Computed values

When BaBiO2Cl (space group No. 65) is calculated with HSE06, the theoretical smallest valence-to-conduction band separation at the same k-point is 3.79 eV. Experimentally, BaBiO2Cl (Cmcm) has a band gap of 3.71 eV (powder, UV-vis diffuse reflectance). We ran HSEsol on AlSi3As (space group No. 9) and found that its theoretical smallest valence-to-conduction band separation at the same k-point is 1.62 eV, its theoretical density is 2.91 g/cc and its formation energy with respect to competing phases is 211 meV per atom. We ran HSE06 on AgCuF6 (space group No. 148) and found that its theoretical smallest valence-to-conduction band separation at the same k-point is 3.10 eV. We ran HSE06 on Rb2SiF6 (space group P-3m1) and found that its theoretical smallest valence-to-conduction band separation at the same k-point is 9.35 eV, its theoretical density is 3.66 g/cc and its formation energy with respect to competing phases is 18 meV per atom. In experiments on Rb2SiF6 (Fm-3m), the density is 3.332 g/cm³ (293 K). We ran HSE06 on ilmenite CdTiO3 (space group No. 148) and found that its theoretical smallest valence-to-conduction band separation at the same k-point is 4.76 eV. Experimentally, CdTiO3 (R-3) has a band gap of 3.98 eV (film, 125.07 nm, UV-Vis transmission). When CsRbGe2Br6 (space group Fm-3m) is calculated with HSEsol, the theoretical smallest valence-to-conduction band separation at the same k-point is 0.76 eV, the theoretical density is 4.29 g/cc and the formation energy with respect to competing phases is 14 meV per atom. We ran HSE06 on ThSiO4 (space group No. 88) and found that its theoretical smallest valence-to-conduction band separation at the same k-point is 6.84 eV. We ran HSE06+D3 on BeGeF4 (space group No. 4) and found that its theoretical smallest valence-to-conduction band separation at the same k-point is 6.66 eV, its theoretical density is 3.11 g/cc and its formation energy with respect to competing phases is 17 meV per atom.